DFT results

crystal; space group; system; method; remark; result; experiment
WGeSi; I4mm; As substituting for Ge, 1 in 9; PET-MAD-S 1.6 (machine-learned potential); -; substitutional energy 0.3 eV; -
IrO2; -; (100) film, about 11 Å thick, with S for the outermost O; GGA-PBE; -; "avg. NN distance rNN 2.007 angstrom; geometric thickness (center to center of the outermost atoms) 11.93 angstrom; separation between a replacement atom and the closest atom in the rest of the thin film 2.177 angstrom"; -
Nb2Mo4IrPt; Pm, #6; neutral Nb vacancy (VNb) (site 1 of 2), 32-atom cell; r²SCAN; -; near-Fermi-level density of states (DOS, window half-width ≈ 0.4 eV) 0.918 states/eV per atom; -
alpha-SnSe; Pnma; sheet, 1 layer; r²SCAN; -; calculated lowest direct bandgap 1.174 eV; bulk SnSe (orthorhombic (GeS-type, Pnma)): smallest direct gap = 1.07 eV (single crystal, 20 K, photoreflectance)
PdZnAl; -; (110) film, about 8 Å thick, with Hg for the outermost Zn; revPBE; -; near-Fermi-level density of states (DOS, window half-width ≈ 0.2 eV) 0.451 states/eV per atom; -
Ti2NbN3; I4/mmm, #139; -; PET-MAD-S 1.6 (machine-learned potential); without LO-TO splitting; maximum zone-center phonon frequency (no LO-TO splitting) 566 cm⁻¹; -
YNi2Ge2; I4/mmm, #139; (100) surface plane, 8.1 Å film; GGA-PBE; -; "avg. NN distance rNN 2.456 angstrom; extent of the slab's atomic coordinates along the surface normal 6.662 angstrom; minimum interatomic distance 2.321 angstrom"; -
NaNbO3; R3c, #161; -; GGA-PBEsol; -; average volume per atom 12 Å^3/atom; volume = 11.93 Å³/atom (84 K, diffraction)
MgTe; P63mc; (10-10) surface, 11.8 Å film; LAK; doubtful: it includes the strain energy of another functional's geometry; surface energy γ 0.5 J/m2; -
Zr5TiO6; P-6; -; GGA-PBE; -; "near-Fermi-level density of states (DOS, window half-width ≈ 0.4 eV) 0.126 states/eV per atom; excess enthalpy over a mechanical mixture of P-62m TiO and P-62m ZrO 18.91 meV atom⁻¹"; -
Se5S; P1; Sb substituting for Se (site 2 of 5), 6.67% Sb; rev-vdW-DF2; doubtful; a-axis lattice constant 4.106 angstrom; -
CdZrNi2In; Cmmm, #65; -; PET-OMat-S (machine-learned potential); -; average volume per atom 17 Å^3/atom; -
2H-SnS2; P-3m1, #164; two-dimensional (2D) nanosheet, 3 layers; r2SCAN+D3(BJ); -; VBM depth below vacuum 7.0 eV; SnS2 (P-3m1): ionisation energy = 6.54 eV
LuAl3O6; R3, #146; Hg-on-Al substitution (HgAl) (site 1 of 3), 1 in 12; GGA-PBEsol; doubtful; substitutional energy 8.8 eV; -
Ge3Si3N8; Pm; -; GGA-PBE; doubtful: it includes the strain energy of another functional's geometry; E_form -0.5 eV per atom; -
Sr2TiRuO6; I4/m, #87; neutral antisite Ti on the Sr sublattice (TiSr), 30-atom cell, from the pure elements; SevenNet-l3i5 (machine-learned potential); -; formation enthalpy 1.2 eV; -
ordered SrAl0.5Ga0.5Ge; Pmm2, #25; -; GGA-PBEsol; -; average volume per atom 24 Å^3/atom; -
ordered Sn0.125Ge0.625Si0.25; P3m1, #156; neutral Sn vacancy (VSn), 32-atom cell; GGA-PBEsol; -; near-Fermi-level density of states (DOS, window half-width ≈ 0.4 eV) 0.237 states/eV per atom; -
cubic Hf3N4; -; Si-on-N substitution (SiN), 1 in 16; PW91; doubtful; "net μ_spin per cell 0.477 Bohr magnetons; maximum local spin moment 0.100 Bohr magnetons"; -
SnTe; Immm, #71; Pb-on-Sn substitution (PbSn), under -2% of biaxial strain in the (110) plane, 1 in 16; r2SCAN+rVV10; -; calculated HOMO-LUMO energy gap ΔEHL 0.032 eV; -
ordered BiSbSe1.5Te1.5; Cm, #8; neutral Sb vacancy (VSb) (site 2 of 2), 30-atom cell, from the pure elements; PET-OMAD-S (machine-learned potential); doubtful: it includes the strain energy of another functional's geometry; formation enthalpy 2.1 eV; -
PbC2O4; P-1, #2; -; rev-vdW-DF2; -; average volume per atom 13 Å^3/atom; -
fluorite-type Al2Cu; Fm-3m; neutral Al interstitial, 24-atom cell; GGA-PBE; -; near-Fermi-level density of states (DOS, window half-width ≈ 0.4 eV) 0.267 states/eV per atom; -
AuBr; P42/ncm; sheet, 3 layers; PBE+D3(BJ); -; calculated electronic band gap 1.6 eV; -
ZrHg3; Pm-3m; Cu substituting for Zr, 1 in 8; GGA-PBE; doubtful: it includes the strain energy of another functional's geometry; substitutional energy 1.8 eV; -
CsCdBr3; P6_3/mmc, #194; (10-10) surface plane, 6.8 Å film; TPSS; doubtful: it includes the strain energy of another functional's geometry; surface energy γ 0.1 J/m2; -
Ga3PAs2; P3m1; neutral As interstitial, 36-atom cell; GGA-PBE; -; greatest distance moved by any host atom 1.435 angstrom; -
TiTaC2; Pmm2; -; GGA-PBE; doubtful; near-Fermi-level density of states (DOS, window half-width ≈ 0.4 eV) 0.699 states/eV per atom; -
YH3O3; P6_3/m, #176; -; DFT-LDA; -; E_form -2.3 eV per atom; formation enthalpy = -1413 kJ/mol (298 K)
TaMo2ReS4Te4; Pm, #6; -; SevenNet-0 (machine-learned potential); doubtful: it includes the strain energy of another functional's geometry; excess enthalpy over a mechanical mixture of Pm Mo3ReS4Te4 and Pm Ta3ReS4Te4 -11.59 meV atom⁻¹; -
α-Ti; P6_3/mmc, #194; neutral O interstitial defect (O_i), 36-atom cell, from the pure elements; r²SCAN; -; formation enthalpy -6.1 eV; -
alpha-SnO; P4/nmm, #129; -; RPBE+D3; -; D(EF) 0.027 states/eV per atom; -